monoclinic Yb₂Te₄O₁₁ [C2/c] | r²SCAN | bulk over shear modulus 1.49 | longitudinal sound speed 4.11 km/s | transverse sound speed 2.44 km/s | mean sound speed 2.71 km/s | Debye temperature 332 K | minimum lattice thermal conductivity 0.85 W/(m K)
orthorhombic Ca₃GeTe₄ [Pmn2₁] | r²SCAN+rVV10 | bulk over shear modulus 1.60 | longitudinal sound speed 3.89 km/s | transverse sound speed 2.27 km/s | mean sound speed 2.52 km/s | Debye temperature 238 K | minimum lattice thermal conductivity 0.47 W/(m K)
Y2Pt4CuAl3 [P-4m2] | r²SCAN (remark: metallic, and in good metals electrons carry most of the heat) | bulk over shear modulus 3.50 | longitudinal sound speed 4.37 km/s | transverse sound speed 1.99 km/s | mean sound speed 2.24 km/s | Debye temperature 255 K | minimum lattice thermal conductivity 0.68 W/(m K)
trigonal Pb₂Bi₂Te₄S [P3̄m1] | r²SCAN+rVV10 | bulk over shear modulus 1.66 | longitudinal sound speed 2.86 km/s | transverse sound speed 1.65 km/s | mean sound speed 1.83 km/s | Debye temperature 170 K | minimum lattice thermal conductivity 0.33 W/(m K)
Sc3FeB7 [Cmcm] | r²SCAN (remark: metallic, and in good metals electrons carry most of the heat) | bulk over shear modulus 1.03 | longitudinal sound speed 10.5 km/s | transverse sound speed 6.84 km/s | mean sound speed 7.51 km/s | Debye temperature 1048 K | minimum lattice thermal conductivity 3.0 W/(m K)
monoclinic Al₂Si₂O₅(OH)₄ [Cc] | r²SCAN+rVV10 | bulk over shear modulus 2.31 | longitudinal sound speed 5.87 km/s | transverse sound speed 3.08 km/s | mean sound speed 3.44 km/s | Debye temperature 484 K | minimum lattice thermal conductivity 1.5 W/(m K) [measured: Al2Si2O5(OH)4 (P1): Debye temperature 500 K (powder, calorimetric, adiabatic calorimetry); Al2Si2O5(OH)4 (kaolinite, P1): longitudinal speed of sound 5.51 km/s, transverse speed of sound 2.84 km/s]
monoclinic CuZnV₂O₇ [C2] | r²SCAN | bulk over shear modulus 2.09 | longitudinal sound speed 5.28 km/s | transverse sound speed 2.86 km/s | mean sound speed 3.19 km/s | Debye temperature 402 K | minimum lattice thermal conductivity 1.1 W/(m K)
orthorhombic Pb₂OClF [Cmme] | r²SCAN | bulk over shear modulus 2.48 | longitudinal sound speed 2.80 km/s | transverse sound speed 1.43 km/s | mean sound speed 1.60 km/s | Debye temperature 173 K | minimum lattice thermal conductivity 0.41 W/(m K)
tetragonal Ba₂SrIn₂O₆ [I4/mmm] | r²SCAN | bulk over shear modulus 2.23 | longitudinal sound speed 5.16 km/s | transverse sound speed 2.74 km/s | mean sound speed 3.06 km/s | Debye temperature 357 K | minimum lattice thermal conductivity 0.91 W/(m K)
monoclinic RbCr₅Se₈ [C2/m] | r²SCAN | bulk over shear modulus 1.65 | longitudinal sound speed 4.22 km/s | transverse sound speed 2.44 km/s | mean sound speed 2.71 km/s | Debye temperature 288 K | minimum lattice thermal conductivity 0.64 W/(m K)
monoclinic PbC₁₀N₂H₈Br₂ [C2/m] | r²SCAN+rVV10 | bulk over shear modulus 2.49 | longitudinal sound speed 3.16 km/s | transverse sound speed 1.62 km/s | mean sound speed 1.81 km/s | Debye temperature 227 K | minimum lattice thermal conductivity 0.63 W/(m K)
orthorhombic MgZn₂Br₆·6H₂O [Immm] | r²SCAN+rVV10 | bulk over shear modulus 5.91 | longitudinal sound speed 2.74 km/s | transverse sound speed 1.02 km/s | mean sound speed 1.16 km/s | Debye temperature 139 K | minimum lattice thermal conductivity 0.43 W/(m K)